{"compound": "Ca2Cs2AsSb", "space_group": "P4mm, tetragonal", "method": "DFT (PBEsol)", "elastic stiffness constant C33 [GPa]": 30.41, "elastic stiffness constant C44 [GPa]": 6.27, "Hill-averaged Poisson ratio": 0.275, "longitudinal sound velocity v_l (polycrystalline) [km/s]": 2.936, "polycrystalline transverse sound velocity [km/s]": 1.635, "Θ_D (elastic) [K]": 160.0}
{"compound": "CdCN2", "space_group": "R-3m, rhombohedral", "system": "biaxially strained by +1.5% in the (11-20) plane", "method": "r2SCAN meta-GGA", "atomic volume [Å3/atom]": 13.5, "measured": "unstrained CdCN2 (R-3m): volume = 13.10 Å³/atom (diffraction)"}
{"compound": "BS", "space_group": "Fmm2, orthorhombic", "system": "cell parameters taken from BSe", "method": "r2SCANh", "theoretical band-gap energy [eV]": 2.48, "measured": "unstrained BS (rhombohedral layered r-BS, R-3m): band gap = 3.1 eV (powder, 300 K, UV-visible absorption spectroscopy)"}
{"compound": "Hf2SSe2Te", "space_group": "P3m1, trigonal", "system": "uniaxial [11-20] strain of +1.5%, laterally clamped", "method": "rev-vdW-DF2", "mean density of states in a window of roughly ±0.2 eV centred on E_F [states/eV per atom]": 0.212}
{"compound": "half-Heusler RhScTe", "method": "DFT-LDA", "atomic volume [Å3/atom]": 19.6}
{"compound": "In3PAsBi", "space_group": "Imm2, orthorhombic", "method": "DFT (PBEsol)", "theoretical band-gap energy [eV]": 0.00}
{"compound": "Zn3MgSe4", "space_group": "R3m, rhombohedral", "method": "CAM-B3LYP", "atomic volume [Å3/atom]": 23.9}
{"compound": "AlWNbTi", "space_group": "P4mm, tetragonal", "system": "P = 7.5 GPa", "method": "HISS+SOC", "theoretical band-gap energy [eV]": 0.00}